Computed values

formula, space group, system, theory, remark, formation energy per atom [eV atom⁻¹], measured
Rh9Mo, No. 187, -, PBE, doubtful: it includes the strain energy of another functional's geometry, 0.01, -
CrPd3, R-3m, -, PET-OMat-S (machine-learned potential), not the ground state, 0.03, -
NbHfGe4, No. 22, -, PBEsol, -, -0.48, -
K2PdO2, Immm, -, MACE-MPA-0 (machine-learned potential), -, -1.12, -
Ga4Al2N5P, P3m1, -, SevenNet-0 (machine-learned potential), -, -0.64, -
PdPtSi2, No. 11, -, LAK, doubtful: it includes the strain energy of another functional's geometry, -0.47, -
ordered SnS1.5Se0.5, No. 11, -, PET-OMAD-S+D3(BJ) (machine-learned potential), -, -0.53, -
Co5Ge3C, No. 193, -, PBE, -, -0.02, -
BiLi2SbF12, No. 2, -, PW91, doubtful: it includes the strain energy of another functional's geometry, -2.34, -
Fe2AsBr, No. 187, -, PBE, doubtful: it includes the strain energy of another functional's geometry, 0.15, -
Ba3Cu2As4, C2/m, -, WC, doubtful: it includes the strain energy of another functional's geometry, -0.73, -
ZrTiSr2O6, No. 87, -, PBE, doubtful: it includes the strain energy of another functional's geometry, -3.19, -
CdSnO2, No. 8, "Cm-ordered, unlike-pair fraction 33%", r²SCAN, doubtful: it includes the strain energy of another functional's geometry, -1.27, -
ZrTiCaBaO6, No. 216, -, MACE-MPA-0 (machine-learned potential), -, -3.25, -
Mg2Zn3O5, Cm, -, LDA, -, -2.22, -
SC16 GaAs, -, -, PBEsol, doubtful: it includes the strain energy of another functional's geometry, -0.19, GaAs (F-43m): formation enthalpy -71 kJ/mol (298 K)
IrScSi3, No. 107, -, LDA, doubtful: it includes the strain energy of another functional's geometry, -0.66, -
MgSrTe4, No. 14, -, PET-OMAD-S (machine-learned potential), -, -0.79, -
ZrTi3NbN5, I4mm, -, PBEsol, -, -1.77, -
InRhLa, No. 189, -, PW91, doubtful: it includes the strain energy of another functional's geometry, -0.72, -
RuSrSe3, No. 221, -, SevenNet-l3i5 (machine-learned potential), -, -0.46, -
BiMn, No. 194, FM spin arrangement, RPBE, doubtful: it includes the strain energy of another functional's geometry, 0.14, BiMn (P63/mmc): formation enthalpy -19.7 kJ/mol
CoIrNi2Si4, Pm, -, PBE, -, -0.56, -
NaMgF3, Cmcm, started as Cmcm, PBEsol+D3, -, -3.42, "NaMgF3 (Pnma): formation enthalpy -3.527 eV/atom (powder, 298 K, precipitation calorimetry)"